When LuNbO<sub>4</sub> (lutetium niobate) in P-4m2 (at 16 GPa) is calculated with mBJ, the calculated band gap E<sub>g</sub> is 1.98 eV. When copper gallium aluminum selenide (Cu<sub>2</sub>GaAlSe<sub>4</sub>) in I-4 (+3% axial strain in the [100] direction) is calculated with DFT (PBEsol), the hole effective mass (harmonic mean over directions) is 0.189 m_e, the strain energy per atom is 3.170 meV/atom and the uniaxial stress (tension positive) is 1.643 GPa. We ran DFT (LDA) on gold scandium hafnium oxide (AuScHf<sub>2</sub>O<sub>6</sub>) in Pmm2 and found that its hole effective mass (harmonic mean over directions) is 1.872 m_e. When a two-dimensional structure of YSnSbS<sub>4</sub> (at the lattice parameters of ScSnSbS<sub>4</sub>) is calculated with WC (remark: doubtful), the CBM depth below vacuum is 4.39 eV. When samarium aluminum germanide (SmAlGe) in I4<sub>1</sub>md is calculated with DFT (PBE), the magnetization M is 1.94 μB/atom. When a two-dimensional structure of Sn<sub>2</sub>SiGeSe<sub>8</sub> (+4.8% equibiaxial in-plane strain) is calculated with PW91, the calculated band gap E<sub>g</sub> is 0.25 eV. When zirconium tungsten germanide (ZrWGe<sub>4</sub>) in P2 (+1.5% (001) biaxial strain) is calculated with DFT (PBE), the N(E) within ~0.4 eV of E<sub>F</sub> is 0.373 states/eV per atom, the strain energy per atom is 7.230 meV/atom and the mean in-plane normal stress in the tension-positive convention is 4.600 GPa. We ran DFT (PBE) on SrCu<sub>4</sub>CTe in R3m and found that its N(E) within ~0.2 eV of E<sub>F</sub> is 0.345 states/eV per atom. In the lab, CaCl2 (Pnnm) shows a volume of 28.09 Å³/atom (diffraction). When CaCl<sub>2</sub> (calcium chloride) in R-3m is calculated with MACE-MPA-0+D3(BJ) (machine-learned potential), the volume per atom is 26.9 A^3/atom. We ran HSE06@PBE on a two-dimensional structure of Hf<sub>4</sub>Se<sub>3</sub>S<sub>5</sub> (-1.2% equibiaxial in-plane strain) and found that its calculated lowest direct band-gap energy E<sub>dir</sub> is 1.326 eV. When NaLiNi2O4 in C2/m (+2% biaxial strain in the (001) plane, other dimensions held) is calculated with DFT (PBE), the largest atomic spin magnetic moment is 0.730 μB, the strain energy per atom is 6.428 meV/atom and the mean in-plane normal stress in the tension-positive convention is 5.463 GPa. In experiments on unstrained BaTiO3 (P4mm), the volume is 12.86 Å³/atom (diffraction). We ran DFT (r2SCAN) on tetragonal barium titanate (+1% axial strain in the [100] direction) and found that its volume per atom is 13.0 A^3/atom. We ran HSE06@PBE on cubic CsPbF3 in Pm-3m (+1.5% biaxial strain in the (001) plane) and found that its calculated band gap E<sub>g</sub> is 4.04 eV. When calcium zinc oxide (Ca<sub>5</sub>ZnO<sub>6</sub>) in P-6m2 (+3% equibiaxial strain in (0001), other strain components zero) is calculated with PET-OMat-S (machine-learned potential), the strain energy per atom is 15.93 meV/atom and the mean in-plane normal stress in the tension-positive convention is 4.878 GPa. When scandium aluminate perovskite (+1.5% (010) biaxial strain) is calculated with hybrid DFT (HSE06), the calculated lowest direct band-gap energy E<sub>dir</sub> is 6.572 eV. When tungsten vanadium oxide (WVO<sub>4</sub>) in I-4m2 (I-4m2 starting geometry) is calculated with LAK (remark: doubtful: it includes the strain energy of another functional's geometry), the formation energy per atom is -2.45 eV per atom. We ran DFT (PBEsol) on magnesium zinc oxide (Mg<sub>2</sub>Zn<sub>3</sub>O<sub>5</sub>) in R3m (-1.5% (11-20) biaxial strain) and found that its volume per atom is 11.7 A^3/atom. We ran DFT (r2SCAN) on Hg5S4Te in I-4m2 and found that its volume per atom is 27.9 A^3/atom. We ran DFT (PBEsol) on cadmium zinc sulfide (CdZn<sub>2</sub>S<sub>3</sub>) in P3m1 and found that its volume per atom is 21.3 A^3/atom. When Ni<sub>4</sub>Al<sub>3</sub>Pt intermetallic in Im-3m is calculated with PET-OMat-S (machine-learned potential), the formation energy per atom is -0.56 eV per atom. When Pb<sub>2</sub>ZrTiO<sub>6</sub> (PZT 50/50) in Pmm2 (+1% (001) biaxial strain) is calculated with DFT (r2SCAN) (remark: without LO-TO splitting), the highest Γ-point phonon frequency is 713 cm^-1. When KTaO3 (perovskite, Pm-3m) is measured, the formation enthalpy is -1408 kJ/mol (powder, calorimetry). When KTaO3 in R-3 is calculated with DFT (PBE) (remark: doubtful: it includes the strain energy of another functional's geometry), the formation energy per atom is -2.73 eV per atom. We ran DFT (PBEsol) on NbW<sub>3</sub> intermetallic in Fm-3m and found that its C44 is 117.0 GPa, its VRH Poisson's ratio is 0.304, its speed of sound (longitudinal, polycrystalline) is 5.274 km/s, its transverse acoustic velocity v<sub>T</sub> in polycrystalline form is 2.796 km/s and its Debye temperature from elastic constants is 368.8 K. We ran DFT (LDA) on lead germanide (PbGe) in F-43m and found that its N(E) within ~0.2 eV of E<sub>F</sub> is 0.116 states/eV per atom. In the lab, WSe2 (P63/mmc) at ambient pressure shows a volume of 20.26 Å³/atom (diffraction). We ran PET-MAD-S 1.6+D3(BJ) (machine-learned potential) on 2H-WSe2 in P63/mmc (at 2 GPa) and found that its volume per atom is 19.9 A^3/atom. We ran DFT (LDA) on TaSbO<sub>5</sub> in I4mm (remark: doubtful) and found that its hole effective mass (harmonic mean over directions) is 1.450 m_e. We ran PBE+U on gadolinium zinc silicide (Gd<sub>4</sub>Zn<sub>3</sub>Si<sub>5</sub>) in P-6m2 and found that its magnetization M is 2.40 μB/atom. When sodium platinum carbide (NaPt<sub>3</sub>C) in P6/mmm is calculated with DFT (PBE), the formation energy per atom is 0.03 eV per atom. When a two-dimensional structure of hafnium vanadium selenide (Hf<sub>2</sub>VSe<sub>6</sub>) is calculated with DFT (PBE), the N(E) within ~0.2 eV of E<sub>F</sub> is 0.525 states/eV per atom, the degree of spin polarisation around E<sub>F</sub> is 83.27 % and the largest atomic spin magnetic moment is 1.242 μB. We ran MS2 on NiSi (nickel monosilicide) in Cmmm and found that its N(E) within ~0.4 eV of E<sub>F</sub> is 0.312 states/eV per atom. We ran HSE06@PBE on Bi<sub>4</sub>O<sub>3</sub>S<sub>3</sub> in C2 and found that its calculated band gap E<sub>g</sub> is 1.39 eV. In experiments on unstrained Mo2N (I41/amd), the volume is 11.76 Å³/atom (diffraction). When Mo2N in I41/amd (+1% biaxial strain in the (110) plane) is calculated with PET-OMat-S (machine-learned potential), the volume per atom is 12.2 A^3/atom.